monoclinic C2Ta3Ti in P2_1/c (nonmagnetic calculation) was studied in r2SCAN, where its density equals 12.47 g/cm³, its cohesive energy equals 7.98 eV/atom and its states at Fermi level equals 0.542 per eV per atom.
hexagonal BNiTa in P-62m was studied in r2SCAN, where its density equals 12.73 g/cm³, its energy above competing phases equals 72 meV/atom, its cohesive energy equals 6.87 eV/atom and its states at Fermi level equals 0.27 per eV per atom.
rhombohedral O3Y2 in R-3c was studied in r2SCAN, where its density equals 5.15 g/cm³, its energy above competing phases equals 50 meV/atom and its cohesive energy equals 7.17 eV/atom. Measurements on O3Y2 (Ia-3) find a cohesive energy of 7.21 eV per atom (with the zero-point motion left in, extrapolated to 0 K, from enthalpies of formation and atomisation). Measurements on O3Y2 (cubic, Ia-3) find a density of 5 g/cm³.
Within r2SCAN, hexagonal Be2F11H4Lu2N in P6_3 is found to have a density of 4.32 g/cm³, an energy above competing phases of 77 meV/atom and a cohesive energy of 5.03 eV/atom.